First-principles data

FrNb3O8 (P21/m), temperature: 300; Boltzmann equation in the hybrid HSE06; average lattice thermal conductivity at 300 K from the Boltzmann transport equation (HSE06) 0.89 W/mK; phonon thermal conductivity κph in the direction where it is lowest, from the Boltzmann equation with HSE06 at 300 K 0.39 W/mK; ratio of maximum to minimum directional lattice thermal conductivity at 300 K from the Boltzmann transport equation with HSE06 3.14; average phonon linewidth-to-frequency ratio at 300 K from the Boltzmann transport equation with HSE06 4.08 %; coherence fraction κC/κL at 300 K (HSE06, BTE) 29.44 %
chalcopyrite ZnGeAs2, temperature: 300; Boltzmann equation in the hybrid HSE06; average lattice thermal conductivity at 300 K from the Boltzmann transport equation (HSE06) 19.30 W/mK; phonon thermal conductivity κph in the direction where it is lowest, from the Boltzmann equation with HSE06 at 300 K 18.98 W/mK; ratio of maximum to minimum directional lattice thermal conductivity at 300 K from the Boltzmann transport equation with HSE06 1.05; average phonon linewidth-to-frequency ratio at 300 K from the Boltzmann transport equation with HSE06 0.68 %; coherence fraction κC/κL at 300 K (HSE06, BTE) 1.27 % [expt.: thermal conductivity = 0.11 W/(cm K) (300 K)]
HfSnO4 (Cmmm), temperature: 300; Boltzmann equation in the hybrid HSE06; average lattice thermal conductivity at 300 K from the Boltzmann transport equation (HSE06) 33.72 W/mK; lowest principal lattice thermal conductivity κ_lat at T = 300 K with the HSE06 hybrid functional 25.5 W/mK; ratio of maximum to minimum directional lattice thermal conductivity at 300 K from the Boltzmann transport equation with HSE06 1.88; average phonon linewidth-to-frequency ratio at 300 K from the Boltzmann transport equation with HSE06 1.03 %; coherence fraction κC/κL at 300 K (HSE06, BTE) 0.95 %
Mg2SnGeN4 (I-4), temperature: 300; Boltzmann equation in the hybrid HSE06; average lattice thermal conductivity at 300 K from the Boltzmann transport equation (HSE06) 48.76 W/mK; lowest principal lattice thermal conductivity κ_lat at T = 300 K with the HSE06 hybrid functional 47.3 W/mK; ratio of maximum to minimum directional lattice thermal conductivity at 300 K from the Boltzmann transport equation with HSE06 1.09; average phonon linewidth-to-frequency ratio at 300 K from the Boltzmann transport equation with HSE06 0.39 %; coherence fraction κC/κL at 300 K (HSE06, BTE) 0.21 %
Mg2Mn(CN2)3 (P-3m1), temperature: 300; Boltzmann equation in the hybrid HSE06 (remark: without scattering by spins); average lattice thermal conductivity at 300 K from the Boltzmann transport equation (HSE06) 10.37 W/mK; phonon thermal conductivity κph in the direction where it is lowest, from the Boltzmann equation with HSE06 at 300 K 8.93 W/mK; ratio of maximum to minimum directional lattice thermal conductivity at 300 K from the Boltzmann transport equation with HSE06 1.24
Be3SeS2 (Cmc21), temperature: 300; Boltzmann equation in the hybrid HSE06; average lattice thermal conductivity at 300 K from the Boltzmann transport equation (HSE06) 52.07 W/mK; phonon thermal conductivity κph in the direction where it is lowest, from the Boltzmann equation with HSE06 at 300 K 48.14 W/mK; ratio of maximum to minimum directional lattice thermal conductivity at 300 K from the Boltzmann transport equation with HSE06 1.20; average phonon linewidth-to-frequency ratio at 300 K from the Boltzmann transport equation with HSE06 0.30 %; coherence fraction κC/κL at 300 K (HSE06, BTE) 0.22 %
La2BeGeO6 (C2), temperature: 300; Boltzmann equation in the hybrid HSE06; average lattice thermal conductivity at 300 K from the Boltzmann transport equation (HSE06) 12.00 W/mK; phonon thermal conductivity κph in the direction where it is lowest, from the Boltzmann equation with HSE06 at 300 K 4.65 W/mK; ratio of maximum to minimum directional lattice thermal conductivity at 300 K from the Boltzmann transport equation with HSE06 3.42; average phonon linewidth-to-frequency ratio at 300 K from the Boltzmann transport equation with HSE06 1.43 %; coherence fraction κC/κL at 300 K (HSE06, BTE) 2.56 %
ZrO2 (P42/nmc), temperature: 300, grain: 20; Boltzmann equation in the hybrid HSE06; average lattice thermal conductivity at 300 K from the Boltzmann transport equation (HSE06) 4.71 W/mK; phonon thermal conductivity κph in the direction where it is lowest, from the Boltzmann equation with HSE06 at 300 K 3.81 W/mK; ratio of maximum to minimum directional lattice thermal conductivity at 300 K from the Boltzmann transport equation with HSE06 1.36; average phonon linewidth-to-frequency ratio at 300 K from the Boltzmann transport equation with HSE06 6.00 %; coherence fraction κC/κL at 300 K (HSE06, BTE) 11.00 %; directionally averaged HSE06 κL at 300 K with 20 nm grains 3.6 W/mK [expt.: thermal conductivity = 2.5 W/(m K) (tetragonal, ceramic, 293 K, Y2O3-stabilised (Y-TZP))]
La2(SO4)(SeO3)2 (C2/c), temperature: 300; Boltzmann equation in the hybrid HSE06; average lattice thermal conductivity at 300 K from the Boltzmann transport equation (HSE06) 1.14 W/mK; phonon thermal conductivity κph in the direction where it is lowest, from the Boltzmann equation with HSE06 at 300 K 1.00 W/mK; ratio of maximum to minimum directional lattice thermal conductivity at 300 K from the Boltzmann transport equation with HSE06 1.34; mean fractional phonon linewidth ⟨Γ/ω⟩ at T = 300 K from HSE06 4.4 %; fraction of the lattice thermal conductivity due to wave-like tunneling at 300 K with the HSE06 hybrid functional 32 %
Ti4TeO11 (P-1), temperature: 300; Boltzmann equation in the hybrid HSE06; average lattice thermal conductivity at 300 K from the Boltzmann transport equation (HSE06) 3.71 W/mK; lowest principal lattice thermal conductivity κ_lat at T = 300 K with the HSE06 hybrid functional 2.72 W/mK; lattice thermal conductivity anisotropy κ_max/κ_min at 300 K (HSE06) 2; mean fractional phonon linewidth ⟨Γ/ω⟩ at T = 300 K from HSE06 3.1 %; coherence fraction κC/κL at 300 K (HSE06, BTE) 26.97 %
Cu2MoO4 (P-1), temperature: 300; Boltzmann equation in the hybrid HSE06 (remark: relaxed again to a b axis 7% longer than its try's); average lattice thermal conductivity at 300 K from the Boltzmann transport equation (HSE06) 1.02 W/mK; phonon thermal conductivity κph in the direction where it is lowest, from the Boltzmann equation with HSE06 at 300 K 0.51 W/mK; ratio of maximum to minimum directional lattice thermal conductivity at 300 K from the Boltzmann transport equation with HSE06 2.80; mean fractional phonon linewidth ⟨Γ/ω⟩ at T = 300 K from HSE06 6.0 %; fraction of the lattice thermal conductivity due to wave-like tunneling at 300 K with the HSE06 hybrid functional 40 %
YCo3O6 (Cmcm), temperature: 300; Boltzmann equation in the hybrid HSE06; average lattice thermal conductivity at 300 K from the Boltzmann transport equation (HSE06) 41.06 W/mK; lowest principal lattice thermal conductivity κ_lat at T = 300 K with the HSE06 hybrid functional 19.47 W/mK; lattice thermal conductivity anisotropy κ_max/κ_min at 300 K (HSE06) 2.9; mean fractional phonon linewidth ⟨Γ/ω⟩ at T = 300 K from HSE06 0.4 %; coherence fraction κC/κL at 300 K (HSE06, BTE) 0.66 %
Cu2MgGeTe4 (I-42m), temperature: 300; Boltzmann equation in the hybrid HSE06; average lattice thermal conductivity at 300 K from the Boltzmann transport equation (HSE06) 5.63 W/mK; phonon thermal conductivity κph in the direction where it is lowest, from the Boltzmann equation with HSE06 at 300 K 4.90 W/mK; ratio of maximum to minimum directional lattice thermal conductivity at 300 K from the Boltzmann transport equation with HSE06 1.22; average phonon linewidth-to-frequency ratio at 300 K from the Boltzmann transport equation with HSE06 1.35 %; coherence fraction κC/κL at 300 K (HSE06, BTE) 1.32 %
Al2SiO5 (Imm2), temperature: 300; Boltzmann equation in the hybrid HSE06; average lattice thermal conductivity at 300 K from the Boltzmann transport equation (HSE06) 45.99 W/mK; lowest principal lattice thermal conductivity κ_lat at T = 300 K with the HSE06 hybrid functional 26.6 W/mK; ratio of maximum to minimum directional lattice thermal conductivity at 300 K from the Boltzmann transport equation with HSE06 3.02; average phonon linewidth-to-frequency ratio at 300 K from the Boltzmann transport equation with HSE06 0.66 %; coherence fraction κC/κL at 300 K (HSE06, BTE) 0.95 % [expt.: Al2SiO5 (sillimanite, Pnma): thermal conductivity = 9.11 W/(m K) (298 K)]
MgZnO2 (P3m1), temperature: 300; Boltzmann equation in the hybrid HSE06; average lattice thermal conductivity at 300 K from the Boltzmann transport equation (HSE06) 49.27 W/mK; phonon thermal conductivity κph in the direction where it is lowest, from the Boltzmann equation with HSE06 at 300 K 38.64 W/mK; ratio of maximum to minimum directional lattice thermal conductivity at 300 K from the Boltzmann transport equation with HSE06 1.41; average phonon linewidth-to-frequency ratio at 300 K from the Boltzmann transport equation with HSE06 0.84 %; coherence fraction κC/κL at 300 K (HSE06, BTE) 0.22 %
LaSiP3 (Pna21), temperature: 300; Boltzmann equation in the hybrid HSE06; average lattice thermal conductivity at 300 K from the Boltzmann transport equation (HSE06) 5.77 W/mK; phonon thermal conductivity κph in the direction where it is lowest, from the Boltzmann equation with HSE06 at 300 K 3.00 W/mK; ratio of maximum to minimum directional lattice thermal conductivity at 300 K from the Boltzmann transport equation with HSE06 2.93; average phonon linewidth-to-frequency ratio at 300 K from the Boltzmann transport equation with HSE06 0.92 %; coherence fraction κC/κL at 300 K (HSE06, BTE) 3.01 %
NiGeO3 (P21/c), temperature: 300; Boltzmann equation in the hybrid HSE06 (remark: without scattering by spins); average lattice thermal conductivity at 300 K from the Boltzmann transport equation (HSE06) 6.93 W/mK; phonon thermal conductivity κph in the direction where it is lowest, from the Boltzmann equation with HSE06 at 300 K 5.84 W/mK; ratio of maximum to minimum directional lattice thermal conductivity at 300 K from the Boltzmann transport equation with HSE06 1.49
Li2Cu4TaVS8 (P-42m), temperature: 300; Boltzmann equation in the hybrid HSE06; average lattice thermal conductivity at 300 K from the Boltzmann transport equation (HSE06) 4.40 W/mK; lowest principal lattice thermal conductivity κ_lat at T = 300 K with the HSE06 hybrid functional 1.69 W/mK; lattice thermal conductivity anisotropy κ_max/κ_min at 300 K (HSE06) 3.4; mean fractional phonon linewidth ⟨Γ/ω⟩ at T = 300 K from HSE06 3.4 %; coherence fraction κC/κL at 300 K (HSE06, BTE) 3.07 %
BeCo2O4 (Fd-3m), temperature: 300; Boltzmann equation in the hybrid HSE06; average lattice thermal conductivity at 300 K from the Boltzmann transport equation (HSE06) 75.96 W/mK; phonon thermal conductivity κph in the direction where it is lowest, from the Boltzmann equation with HSE06 at 300 K 75.96 W/mK; ratio of maximum to minimum directional lattice thermal conductivity at 300 K from the Boltzmann transport equation with HSE06 1.00; average phonon linewidth-to-frequency ratio at 300 K from the Boltzmann transport equation with HSE06 0.20 %; coherence fraction κC/κL at 300 K (HSE06, BTE) 1.00 %
Zn7O6S (P63), temperature: 300; Boltzmann equation in the hybrid HSE06; average lattice thermal conductivity at 300 K from the Boltzmann transport equation (HSE06) 19.12 W/mK; average phonon linewidth-to-frequency ratio at 300 K from the Boltzmann transport equation with HSE06 1.14 %; coherence fraction κC/κL at 300 K (HSE06, BTE) 2.82 %
Si2ON2 (Cmc21), temperature: 300; Boltzmann equation in the hybrid HSE06; average lattice thermal conductivity at 300 K from the Boltzmann transport equation (HSE06) 89.21 W/mK; lowest principal lattice thermal conductivity κ_lat at T = 300 K with the HSE06 hybrid functional 73.0 W/mK; ratio of maximum to minimum directional lattice thermal conductivity at 300 K from the Boltzmann transport equation with HSE06 1.36; average phonon linewidth-to-frequency ratio at 300 K from the Boltzmann transport equation with HSE06 0.36 %; coherence fraction κC/κL at 300 K (HSE06, BTE) 0.25 %
y-Y2Si2O7, temperature: 300; Boltzmann equation in the hybrid HSE06; average lattice thermal conductivity at 300 K from the Boltzmann transport equation (HSE06) 6.77 W/mK; phonon thermal conductivity κph in the direction where it is lowest, from the Boltzmann equation with HSE06 at 300 K 6.48 W/mK; ratio of maximum to minimum directional lattice thermal conductivity at 300 K from the Boltzmann transport equation with HSE06 1.11; average phonon linewidth-to-frequency ratio at 300 K from the Boltzmann transport equation with HSE06 1.68 %; coherence fraction κC/κL at 300 K (HSE06, BTE) 5.33 % [expt.: Y2Si2O7 (C2/m): thermal conductivity = 6.3 W/(m K) (polycrystal, 295 K, steady-state thermoreflectance)]
Y2O2Se (P-3m1), temperature: 300; Boltzmann equation in the hybrid HSE06; average lattice thermal conductivity at 300 K from the Boltzmann transport equation (HSE06) 14.12 W/mK; phonon thermal conductivity κph in the direction where it is lowest, from the Boltzmann equation with HSE06 at 300 K 12.86 W/mK; ratio of maximum to minimum directional lattice thermal conductivity at 300 K from the Boltzmann transport equation with HSE06 1.15; average phonon linewidth-to-frequency ratio at 300 K from the Boltzmann transport equation with HSE06 1.22 %; coherence fraction κC/κL at 300 K (HSE06, BTE) 0.95 %
BaIn4Se7 (Pmn21), temperature: 300; Boltzmann equation in the hybrid HSE06; average lattice thermal conductivity at 300 K from the Boltzmann transport equation (HSE06) 0.56 W/mK; phonon thermal conductivity κph in the direction where it is lowest, from the Boltzmann equation with HSE06 at 300 K 0.39 W/mK; ratio of maximum to minimum directional lattice thermal conductivity at 300 K from the Boltzmann transport equation with HSE06 1.95; average phonon linewidth-to-frequency ratio at 300 K from the Boltzmann transport equation with HSE06 2.82 %; coherence fraction κC/κL at 300 K (HSE06, BTE) 20.19 %
ZnGa4P4S (R3m), temperature: 300; Boltzmann equation in the hybrid HSE06; average lattice thermal conductivity at 300 K from the Boltzmann transport equation (HSE06) 36.96 W/mK; phonon thermal conductivity κph in the direction where it is lowest, from the Boltzmann equation with HSE06 at 300 K 31.70 W/mK; ratio of maximum to minimum directional lattice thermal conductivity at 300 K from the Boltzmann transport equation with HSE06 1.25; average phonon linewidth-to-frequency ratio at 300 K from the Boltzmann transport equation with HSE06 0.80 %; coherence fraction κC/κL at 300 K (HSE06, BTE) 0.26 %
BeNH (P4/nmm), temperature: 300; Boltzmann equation in the hybrid HSE06+D3; average lattice thermal conductivity at 300 K from the Boltzmann transport equation (HSE06) 95.99 W/mK; phonon thermal conductivity κph in the direction where it is lowest, from the Boltzmann equation with HSE06 at 300 K 11.18 W/mK; ratio of maximum to minimum directional lattice thermal conductivity at 300 K from the Boltzmann transport equation with HSE06 12.38; average phonon linewidth-to-frequency ratio at 300 K from the Boltzmann transport equation with HSE06 0.97 %; coherence fraction κC/κL at 300 K (HSE06, BTE) 0.54 %
Co4Rh2O9 (P-3c1), temperature: 300; Boltzmann equation in the hybrid HSE06; average lattice thermal conductivity at 300 K from the Boltzmann transport equation (HSE06) 61.29 W/mK; lowest principal lattice thermal conductivity κ_lat at T = 300 K with the HSE06 hybrid functional 60.7 W/mK; ratio of maximum to minimum directional lattice thermal conductivity at 300 K from the Boltzmann transport equation with HSE06 1.02; average phonon linewidth-to-frequency ratio at 300 K from the Boltzmann transport equation with HSE06 0.33 %; coherence fraction κC/κL at 300 K (HSE06, BTE) 0.54 %
InVO4 (P21/m), temperature: 300; Boltzmann equation in the hybrid HSE06; average lattice thermal conductivity at 300 K from the Boltzmann transport equation (HSE06) 6.09 W/mK; lowest principal lattice thermal conductivity κ_lat at T = 300 K with the HSE06 hybrid functional 3.94 W/mK; lattice thermal conductivity anisotropy κ_max/κ_min at 300 K (HSE06) 2.3; mean fractional phonon linewidth ⟨Γ/ω⟩ at T = 300 K from HSE06 2.4 %; coherence fraction κC/κL at 300 K (HSE06, BTE) 6.24 %
Co3Ga3O8 (R-3m), temperature: 300; Boltzmann equation in the hybrid HSE06 (remark: without scattering by spins); average lattice thermal conductivity at 300 K from the Boltzmann transport equation (HSE06) 29.13 W/mK; lowest principal lattice thermal conductivity κ_lat at T = 300 K with the HSE06 hybrid functional 28.6 W/mK; ratio of maximum to minimum directional lattice thermal conductivity at 300 K from the Boltzmann transport equation with HSE06 1.06
3C-AlN, temperature: 300; Boltzmann equation in the hybrid HSE06; average lattice thermal conductivity at 300 K from the Boltzmann transport equation (HSE06) 313.47 W/mK; phonon thermal conductivity κph in the direction where it is lowest, from the Boltzmann equation with HSE06 at 300 K 313.47 W/mK; ratio of maximum to minimum directional lattice thermal conductivity at 300 K from the Boltzmann transport equation with HSE06 1.00; average phonon linewidth-to-frequency ratio at 300 K from the Boltzmann transport equation with HSE06 0.20 %; coherence fraction κC/κL at 300 K (HSE06, BTE) 1.00 % [expt.: AlN (P63mc): thermal conductivity = 180 W/(m K) (ceramic, sintered)]
zinc-blende MgSe, temperature: 300; Boltzmann equation in the hybrid HSE06; average lattice thermal conductivity at 300 K from the Boltzmann transport equation (HSE06) 25.49 W/mK; phonon thermal conductivity κph in the direction where it is lowest, from the Boltzmann equation with HSE06 at 300 K 25.49 W/mK; ratio of maximum to minimum directional lattice thermal conductivity at 300 K from the Boltzmann transport equation with HSE06 1.00; average phonon linewidth-to-frequency ratio at 300 K from the Boltzmann transport equation with HSE06 0.78 %; coherence fraction κC/κL at 300 K (HSE06, BTE) 0.68 %
HgCdTe2 (I-42d), temperature: 300; Boltzmann equation in the hybrid HSE06; average lattice thermal conductivity at 300 K from the Boltzmann transport equation (HSE06) 1.31 W/mK; phonon thermal conductivity κph in the direction where it is lowest, from the Boltzmann equation with HSE06 at 300 K 1.29 W/mK; ratio of maximum to minimum directional lattice thermal conductivity at 300 K from the Boltzmann transport equation with HSE06 1.06; average phonon linewidth-to-frequency ratio at 300 K from the Boltzmann transport equation with HSE06 5.16 %; coherence fraction κC/κL at 300 K (HSE06, BTE) 6.92 %